Computed values

NbV3O8 (space group Cmmm)
functional: DFT-PBEsol
density of states N(E) averaged over approximately EF ± 0.4 eV: 0.444 states/eV per atom
spin polarization near EF: 80.70 %
largest atomic spin magnetic moment: 1.024 μB

SnC7 (space group P-43m, No. 215)
functional: DFT (LDA)
volume: 7.8 Å3/atom

Pb2SnTiO6 (space group Pmm2, No. 25)
functional: DFT-PBE
enthalpy of formation: -1.83 eV/atom

ordered Cd0.75Zn0.25S0.75Se0.25 (space group R3m, No. 160)
functional: PET-OMAD-S (machine-learned potential)
remark: without LO-TO splitting
top zone-centre optical mode: 285 cm-1

CoAgAlAs (space group Pm, No. 6), biaxial ε∥ = -1.5%, (001) plane
functional: DFT-PBE
longest Ag bond length in the first coordination shell: 3.091 Å
out-of-plane strain ε⊥ for the (001) orientation: 1.650 %

InB3N4 (space group Imm2)
functional: PET-OMat-S+D3(BJ) (machine-learned potential)
remark: without LO-TO splitting
top zone-centre optical mode: 1612 cm-1

La2TiCoO6 (space group Fm-3m, No. 225), 8 GPa
functional: TPSS
net magnetization: 0.10 Bohr magnetons per atom

Sr3Hf3Al16 (space group C2/m)
functional: PET-OMAD-S (machine-learned potential)
enthalpy of formation: -0.16 eV/atom

ordered W0.25Mo0.75O3 (space group Pm, No. 6)
functional: rVV10
enthalpy of formation: -2.13 eV/atom

cubic perovskite LaScO3
functional: DFT-PBEsol
ρ_calc: 5.929 g/cm^3
average nearest-neighbor distance: 2.176 Å
unit-cell parameter a: 4.019 Å
mean bond length between the Sc site and its 6 nearest neighbours: 2.010 Å
observed: LaScO3 (perovskite, Pnma): density = 5.786 g/cm³ (from unit-cell volume)

VTe2, 2D slab
functional: RPBE
ionization energy: 5.06 eV

GaSn (space group P63/mmc)
functional: DFT-PBE
volume: 25.0 Å3/atom

AlBNSb (space group P-6m2, No. 187)
functional: PET-MAD-S 1.6+D3(BJ) (machine-learned potential)
G_Hill: 28.37 GPa
modulus of elasticity (Hill average): 74.47 GPa
elastic stiffness coefficient c11: 333.5 GPa
elastic stiffness coefficient c12: 148.1 GPa
elastic stiffness coefficient c13: 4.57 GPa
elastic stiffness coefficient c33: 22.05 GPa

Ta3VO10 (space group Pm, No. 6), biaxial ε∥ = +1%, (001) plane
functional: DFT-PBE
remark: doubtful
effective mass of electrons: 3.34 m_0

HfSnS4 (space group P-3m1, No. 164)
functional: GLLB-SC
hole effective mass (harmonic mean over directions): 0.809 m_0

TiVCu3Cd3 (space group P4mm)
functional: SevenNet-0 (machine-learned potential)
remark: doubtful: it relaxed to a cell whose proportions differ from the given one's by over 8%
enthalpy of formation: 0.08 eV/atom

InGaAsBi (space group Cm, No. 8)
functional: DFT-PBEsol
ρ_calc: 6.527 g/cm^3
average nearest-neighbor distance: 2.592 Å
unit-cell parameter a: 14.52 Å
unit cell dimension b: 4.366 Å
unit cell dimension c: 7.632 Å
β (conventional cell): 99.90 °

BaSr2Ti3O9 (space group P-3m1, No. 164), biaxial ε∥ = +0.5%, (0001) plane
functional: DFT-PBEsol
remark: doubtful: the result may have an error that comes from the set-up or the analysis
effective mass of electrons: 0.56 m_0

zinc-blende AlP
functional: PET-OMat-S (machine-learned potential)
enthalpy of formation: -0.63 eV/atom
observed: formation enthalpy = -164.4 kJ/mol (zincblende, 298.15 K)

ordered InSe0.625S0.375 (space group P3m1, No. 156), +0.75% [1-100]/[11-20] shear strain
functional: MACE-MPA-0+D3(BJ) (machine-learned potential)
strain energy per atom: 0.110 meV/atom
σ_shear: 0.163 GPa

ordered In0.5Ga0.5As0.5Sb0.5 (space group R3m, No. 160), +0.75% strain applied along the [11-20] axis
functional: DFT-PBEsol
mean transverse normal strain: -0.204 %

Rb2LiLuCl6 (space group R-3m, No. 166)
functional: MACE-MPA-0 (machine-learned potential)
remark: without LO-TO splitting
top zone-centre optical mode: 325 cm-1

orthorhombic CsPbBr3 (space group Pnma), +2.4% biaxial strain in the (001) plane
functional: DFT-PBE
volume: 41.5 Å3/atom
observed: unstrained CsPbBr3 (Pnma): volume = 39.66 Å³/atom (293 K, diffraction)

B2NP (space group Amm2, No. 38)
functional: rVV10
remark: doubtful
hole effective mass (harmonic mean over directions): 0.490 m_0

Co4Al3Fe (space group P4/mmm, No. 123), biaxial ε∥ = +3%, (100) plane
functional: PW91
remark: doubtful
density of states N(E) averaged over approximately EF ± 0.2 eV: 0.346 states/eV per atom
spin polarization near EF: 37.88 %

HgPb (space group R-3m, No. 166)
functional: DFT-PBE
volume: 28.9 Å3/atom

ZrSnS4, 2D slab, uniaxial strain of +3% in the sheet plane, transverse to the shortest primitive vector
functional: DFT-PBE
E_vac − E_CBM: 6.36 eV

ordered Sn0.5Ge0.5S (space group Cmc21, No. 36)
functional: DFT-HSE06
calculated direct band gap: 1.541 eV

NaY2FeO6 (space group R-3, No. 148), +3% strain along [0001], no Poisson relaxation
functional: PBEsol+U
hole effective mass (harmonic mean over directions): 3.140 m_0
largest atomic spin magnetic moment: 3.088 μB

GeSi2C3 (space group P63mc)
functional: HSE06@PBE
calculated electronic band gap: 2.64 eV

ordered In0.25Ga0.5Al0.25Sb (space group Pmm2, No. 25)
functional: DFT-PBEsol
enthalpy of formation: -0.09 eV/atom

rutile GeO2
functional: DFT-PBE
G_Hill: 123.9 GPa
modulus of elasticity (Hill average): 305.8 GPa
elastic stiffness coefficient c11: 255.4 GPa
elastic stiffness coefficient c12: 122.7 GPa
elastic stiffness coefficient c13: 141.4 GPa
observed: shear modulus = 150.9 GPa (rutile, 293 K, Hill average of single-crystal elastic constants, ultrasonic pulse), Young's modulus = 378 GPa (tetragonal, isotropic average), C11 = 337.2 GPa (single crystal, ultrasonics), C12 = 188.2 GPa (single crystal, ultrasonics), C13 = 187.4 GPa (single crystal, ultrasonics)